[EAM (force field)] NiAgCu3 (Imm2, #44): arithmetic mean of the Voigt and Reuss shear moduli = 35.03 GPa, Young's modulus E in the Hill approximation = 95.69 GPa, Hill-averaged Poisson ratio = 0.366, aggregate compressional wave velocity VP = 4.290 km/s, transverse acoustic velocity vT in polycrystalline form = 1.973 km/s, Debye temperature ΘD from the average sound velocity = 280.2 K
[HISS] SrAuAg (P-1, #2): volume = 25.7 A^3/atom
[r2SCAN0] Hf2ZrS6 (Cm, #8), ε_[100] = +1%, uniaxial: theoretical band gap Eg = 2.71 eV
[LAK] GaAl2P2As (Imm2): ΔHf = -0.65 eV atom⁻¹
[SevenNet-l3i5 (machine-learned potential)] Mg3ZnTi2O8 (R-3m, #166): bulk modulus B = 149 GPa
[HSE06] HfVB4 (Pmma, #51), superlattice with 2/2 periodicity: theoretical band gap Eg = 0.00 eV
[r2SCAN] AgCuSb (F-43m, #216), -1.5% (001) biaxial strain: volume = 19.3 A^3/atom
[HSE06] IrAlO4 (I41md, #109): volume = 9.6 A^3/atom
[HISS] GdVO4 (P4/nbm, #125), ε_[110] = -1%, uniaxial (remark: without LO-TO splitting): highest-frequency Γ mode without LO–TO splitting = 884 cm⁻¹ [experimental value: unstrained GdVO4 (I41/a): highest zone-centre phonon = 830 cm⁻¹ (Raman)]
[r2SCAN+rVV10] In5GaSe3S3 (P3m1, #156) (remark: doubtful: it includes the strain energy of another functional's geometry): ΔHf = -0.69 eV atom⁻¹
[r2SCAN] Li6AgAuO2 (P-6m2): ΔHf = -1.06 eV atom⁻¹
[HSE06] ScSeF (P63/mmc, #194): theoretical lowest direct band-gap energy E_dir = 1.999 eV
[HSE06] CaO3 (Aea2, #41): theoretical band gap Eg = 4.69 eV
[AM05] RbSrSbCl6 (P312, #149): volume = 36.8 A^3/atom
[AM05] TiAlSi (P-62m), on the lattice of ScAlSi: D(E) averaged from about 0.2 eV below to about 0.2 eV above EF = 0.863 states/eV per atom
[r2SCAN] In2GaSb2As (P3m1): ΔHf = -0.27 eV atom⁻¹
[PBEsol] Ca2Cu2SbAs (P-6m2, #187): min. optical phonon freq. at Γ (imag. as negative) = 50.68 cm⁻¹
[HSE06+D3(BJ)] CuC2N2Se2 (P-1, #2): volume = 18.1 A^3/atom
[vdW-DF-cx] Ti4Ru (I4/m, #87): D(E) averaged from about 0.2 eV below to about 0.2 eV above EF = 1.328 states/eV per atom
[r2SCAN] Li2NaAuO (P4/mmm): ΔHf = -1.16 eV atom⁻¹
[MACE-MPA-0 (machine-learned potential)] Ir2NiCoAl4 (Cmmm, #65) (remark: without LO-TO splitting): highest-frequency Γ mode without LO–TO splitting = 390 cm⁻¹
[r2SCAN] Ga3AlN3As (Pm), on the lattice of In3AlN3As (remark: without LO-TO splitting): highest-frequency Γ mode without LO–TO splitting = 622 cm⁻¹
[MACE-MPA-0 (machine-learned potential)] Tl2HgSiSe4 (I-42m, #121): volume = 29.5 A^3/atom
[LDA] Li2LaS3 (P-3m1, #164): volume = 19.2 A^3/atom